DFT results

At the r2SCAN level, CoN$_4$Sc$_2$V in P-1, #2 shows a calculated minimum direct band gap of 0.22 eV.
At the HSE06 level, AgAl$_2$LiTe$_4$ in Pc, #7 shows a calculated minimum direct band gap of 2.80 eV.
According to HSE06, Au$_2$Rb$_2$Sn in Fdd2, #43 has a calculated minimum direct band gap of 0.87 eV and a calculated E$_{gap}$ with SO coupling of 0.59 eV.
According to r2SCAN+U, Lu$_2$O$_5$V in P2$_1$/m, #11 has a calculated minimum direct band gap of 1.48 eV.
At the HSE06 level, B$_{46}$C$_{13}$ in P1, #1 shows a calculated minimum direct band gap of 3.89 eV.
Experiment gives La2O3 (C-form, Ia-3) an optical gap of 5.6 eV (film, onset of strong absorption, UV absorption edge). Experiment gives La2O3 (P-3m1) a band gap of 5.34 eV (optical spectra). At the HSE06 level, La$_2$O$_3$ (lanthana) in Pbcn, #60 shows a calculated minimum direct band gap of 5.41 eV and a calculated E$_{gap}$ with SO coupling of 5.37 eV.
Experiment gives InGa3N4 (alloy, P63mc) a band gap of 2.55 eV (film, 105 nm, 295 K, optical transmission). At the HSE06 level, InGa3N4 in P63mc shows a calculated minimum direct band gap of 2.33 eV.
At the r2SCAN+U level, Li$_2$O$_5$V$_3$ in P4$_2$/m, #84 shows a calculated minimum direct band gap of 0.29 eV.
According to HSE06, BaCl$_2$F$_7$ in P1, #1 has a calculated minimum direct band gap of 4.71 eV.
At the HSE06+D3 level, In$_2$Se$_3$Tl$_2$ in P2$_1$/c, #14 shows a calculated minimum direct band gap of 1.47 eV, a calculated E$_{gap}$ with SO coupling of 0.90 eV, a ρ of 7.26 g cm⁻³ and an energy above the convex hull of competing phases of 33 meV atom⁻¹.
At the HSE06 level, CaCd$_3$Na$_4$O$_{10}$Zr$_2$ in C2/m, #12 shows a calculated minimum direct band gap of 3.85 eV, a ρ of 5.29 g cm⁻³ and an energy above the convex hull of competing phases of 35 meV atom⁻¹.
At the HSE06 level, AlGaMnSeTe$_3$ in Pmn2$_1$, #31 shows a calculated minimum direct band gap of 1.28 eV.
At the HSE06 level, FeCN3H6S2 in C2/m shows a calculated minimum direct band gap of 3.00 eV.
According to r2SCAN, Fe2Ta4O13 in C2/c has a calculated minimum direct band gap of 1.29 eV.
In the lab, Mg2SiO4 (forsterite, Pnma) shows a band gap of 7.8 eV. At the HSE06 level, Mg$_2$SiO$_4$ (magnesium orthosilicate) in Cmc2$_1$, #36 shows a calculated minimum direct band gap of 6.75 eV.
In experiments on VMoO5 (P4/n), the optical gap is 0.9 eV (direct allowed extrapolation, lower of two edges, photoacoustic spectroscopy). According to HSE06, VMoO$_5$ (vanadyl molybdate) in P4/n, #85 has a calculated minimum direct band gap of 3.09 eV.
At the r2SCAN+rVV10 level, Au2SbI in I41/amd shows a calculated minimum direct band gap of 0.87 eV.
At the HSEsol level, Be$_4$Ge$_5$Sb$_6$Te in F-43m, #216 shows a calculated minimum direct band gap of 0.34 eV, a ρ of 5.45 g cm⁻³ and an energy above the convex hull of competing phases of 9 meV atom⁻¹.
According to r2SCANh, CrVO4 in Cc has a calculated minimum direct band gap of 2.00 eV, a ρ of 4.63 g cm⁻³ and an energy above the convex hull of competing phases of 55 meV atom⁻¹.
According to HSE06, Tl$_2$O (thallous oxide) in P-3m1, #164 has a calculated minimum direct band gap of 1.22 eV.
According to HSE06, AlB$_4$HO$_8$ in Pmmn, #59 has a calculated minimum direct band gap of 7.35 eV.
According to r2SCAN+rVV10, Y2PtSe4 in P21/c has a calculated minimum direct band gap of 1.23 eV.
At the HSE06 level, LiO$_6$OsSr$_3$ in C2, #5 shows a calculated minimum direct band gap of 2.91 eV.
According to HSE06, ordered Cs$_{0.75}$Li$_{0.25}$Ge in Pnma, #62 has a calculated minimum direct band gap of 1.62 eV and a calculated E$_{gap}$ with SO coupling of 1.62 eV.
At the r2SCAN+U level, F$_6$LaMn in Cmcm, #63 shows a calculated minimum direct band gap of 2.34 eV.
At the r2SCAN+U level, F$_6$MnTc in Pmn2$_1$, #31 shows a calculated minimum direct band gap of 2.12 eV.
According to HSE06, HN$_3$Sr$_2$ in Cc, #9 has a calculated minimum direct band gap of 2.02 eV, a ρ of 4.09 g cm⁻³ and an energy above the convex hull of competing phases of 18 meV atom⁻¹.
According to r2SCAN+U, Mg$_2$O$_4$V in I4$_1$/amd, #141 has a calculated minimum direct band gap of 0.72 eV.
At the r2SCAN level, BaMg2In2N4 in C2/m shows a calculated minimum direct band gap of 1.40 eV.
According to HSE06, Al$_2$MnO$_5$ in Cmcm, #63 has a calculated minimum direct band gap of 2.78 eV, a ρ of 4.04 g cm⁻³ and an energy above the convex hull of competing phases of 37 meV atom⁻¹.
At the HSE06 level, B$_2$O$_3$ (boron trioxide) in P6$_3$, #173 shows a calculated minimum direct band gap of 7.88 eV.
At the HSE06 level, Li4AgTiSi2O9 in P4mm shows a calculated minimum direct band gap of 2.33 eV, a ρ of 3.42 g cm⁻³ and an energy above the convex hull of competing phases of 79 meV atom⁻¹.